In the lab, PtTe (R-3m) shows a volume of 22.65 Å³/atom (diffraction). optB88-vdW gives PtTe (R-3m) a volume per atom of 24.6 A^3/atom.
PBEsol predicts that SrMg2P2 (P-3m1) has a theoretical E<sub>g</sub> of 1.32 eV.
PBEsol gives AgInCl4 (I-4) a single-crystal elastic constant C33 of 9.32 GPa, a single-crystal elastic constant C44 of 3.92 GPa, a ν<sub>VRH</sub> of 0.279, an aggregate compressional wave velocity V<sub>P</sub> of 1.449 km/s, a shear sound speed (polycrystalline) of 0.802 km/s and a θ<sub>D</sub> from the mean sound velocity of 85.23 K.
r2SCAN gives Ag<sub>2</sub>In<sub>2</sub>LaMg (P-3m1) (on the lattice of SrMgAg2In2) a phonon-induced electrical resistivity parallel to the basal plane at 300 K of 29.05 uOhm cm, a c-axis ρ<sub>e</sub>-ph at 300 K of 50.18 uOhm cm, a total EPC strength λ of 0.629 and a mean free path l<sub>e</sub> of conduction electrons at 300 K of 4.744 nm.
r2SCAN+rVV10 predicts that Ir<sub>2</sub>SSe<sub>5</sub>Zr (Cm) (at 4.5 GPa) has a lattice constant a of 13.01 Å, a cell parameter along the b axis of 3.619 Å, a unit cell dimension c of 7.801 Å, a ρ<sub>calc</sub> of 8.490 g/cc, an average nearest-neighbour interatomic distance of 2.462 Å and a shortest bond length from Se to its first coordination sphere of 2.476 Å.
r2SCAN+SOC gives BaSr<sub>3</sub>Zn<sub>2</sub> (P4mm) (-1% uniaxial strain along [001]) a volume per atom of 38.6 A^3/atom.
HSE06 predicts that PtRu<sub>2</sub> (Immm) has a lowest q = 0 optical phonon frequency ν<sub>opt</sub> (minus sign if imaginary) of 127.5 cm⁻¹.
r2SCAN+D3(BJ) gives CdO<sub>8</sub>Sn<sub>3</sub>Zn (Cm) a volume per atom of 12.9 A^3/atom.
HISS predicts that Ti<sub>3</sub>W<sub>2</sub> (R-3m) has a volume per atom of 16.3 A^3/atom.
HISS predicts that MnCo2Ge (Fm-3m) (at 5 GPa) (remark: doubtful; without LO-TO splitting) has a highest optical phonon frequency at Γ of 276 cm⁻¹.
HSE06 gives Al<sub>2</sub>TaZn (I-4m2) a theoretical E<sub>g</sub> of 0.00 eV.
MACE-MPA-0 (machine-learned potential) gives Au<sub>2</sub>ScZn (P4/mmm) a ΔE<sub>f</sub> of -0.57 eV per atom.
HISS gives AgF<sub>6</sub>Ti (P-1) (+1% biaxial strain in the (001) plane) a lowest q = 0 optical phonon frequency ν<sub>opt</sub> (minus sign if imaginary) of 34.47 cm⁻¹.
HSEsol predicts that AgCoCuTi (P4mm) (at 2 GPa) has a near-Fermi-level density of states (DOS, window half-width ≈ 0.2 eV) of 0.688 states/eV per atom and an average band velocity magnitude at E<sub>F</sub> of 2.700 10⁵ m/s.
Experimentally, unstrained ZrN (Fm-3m) has a band gap of 0 eV (a metal, no gap). PBEsol gives rock-salt ZrN (Fm-3m) (+2.4% uniaxial strain along [001]) a theoretical E<sub>g</sub> of 0.00 eV.
PET-MAD-S 1.6 (machine-learned potential) predicts that MgTaIr2 (Pmmm) has a ΔE<sub>f</sub> of -0.63 eV per atom.
r2SCAN predicts that GaB2P3 (Imm2) has a ΔE<sub>f</sub> of -0.35 eV per atom.
PBEsol predicts that WSi3C4 (Amm2) (remark: without LO-TO splitting) has a highest optical phonon frequency at Γ of 799 cm⁻¹.
r2SCAN gives HfOZr<sub>3</sub> (Pm-3m) (remark: without LO-TO splitting) a highest optical phonon frequency at Γ of 455 cm⁻¹.
PBEsol+DMFT predicts that FeB-type MnB (Pnma) has a largest screened d-shell local moment in the paramagnetic phase of 1.248 Bohr magnetons, an instantaneous d-shell moment (maximum over sites) of 2.239 Bohr magnetons and a m*/m<sub>band</sub> of 2.982.
PET-OMat-S (machine-learned potential) predicts that Al2TaC3 (P-3m1) has a G<sub>VRH</sub> of 110.9 GPa, an E<sub>Hill</sub> of 283.6 GPa, a single-crystal elastic constant C11 of 413.2 GPa, a single-crystal elastic constant C12 of 113.2 GPa, a single-crystal elastic constant C13 of 125.5 GPa and a single-crystal elastic constant C33 of 362.8 GPa.
mBJ predicts that CdHg2S2Se (R3m) has a harmonic mean of the directional hole effective masses of 0.299 m_0.
r2SCAN+rVV10 gives CdNiRhSc (F-43m) a near-Fermi-level density of states (DOS, window half-width ≈ 0.2 eV) of 0.568 states/eV per atom and an average band velocity magnitude at E<sub>F</sub> of 3.580 10⁵ m/s.
MACE-MPA-0 (machine-learned potential) gives α-Cr<sub>2</sub>Ti a lowest q = 0 optical phonon frequency ν<sub>opt</sub> (minus sign if imaginary) of 177.6 cm⁻¹.
PBEsol predicts that CuZn<sub>2</sub> (P4/nmm) (on the lattice of Ag2Cu) (remark: without LO-TO splitting) has a highest optical phonon frequency at Γ of 177 cm⁻¹.
r2SCANh predicts that Ca<sub>2</sub>SeTe (P4/mmm) has a theoretical E<sub>g</sub> of 2.72 eV.
r2SCAN gives tetragonal LuZrTi₂P₂ (I4mm) a lattice constant a of 3.746 Å, a unit cell dimension c of 14.61 Å, a ρ<sub>calc</sub> of 6.867 g/cc, an average nearest-neighbour interatomic distance of 2.670 Å, a shortest bond length from Ti to its first coordination sphere of 2.622 Å and a longest Ti–neighbour distance in the first coordination sphere of 2.650 Å.
r2SCAN predicts that Ge<sub>3</sub>Pb<sub>2</sub>SiSn<sub>4</sub> (R3m) has a ΔE<sub>f</sub> of 0.19 eV per atom.
PBEsol gives SrNb2O6 (C2/m) an electron effective mass of 1.09 m_0.
When CuPd (Pm-3m) is measured, the resistivity is 5.48 μΩ cm (polycrystal, 295 K, resistometry). r2SCAN predicts that CuPd (P-6m2) has a phonon-induced electrical resistivity parallel to the basal plane at 300 K of 3.321 uOhm cm, a c-axis ρ<sub>e</sub>-ph at 300 K of 4.000 uOhm cm, a total EPC strength λ of 0.136 and a mean free path l<sub>e</sub> of conduction electrons at 300 K of 25.91 nm.
r2SCAN gives AlF<sub>9</sub>Sc<sub>2</sub> (P-3m1) (-1.6% biaxial strain in the (0001) plane) a mean high-frequency relative permittivity of 2.049, a n<sub>avg</sub> (long-wavelength limit, mean over directions) of 1.431 and an optical anisotropy Δn (n<sub>e</sub> − n<sub>o</sub>) of 0.014.
PBEsol predicts that AgInTe<sub>2</sub> (silver indium telluride) (I-42m) (-0.5% biaxial strain in the (110) plane) has a lowest q = 0 optical phonon frequency ν<sub>opt</sub> (minus sign if imaginary) of 24.72 cm⁻¹.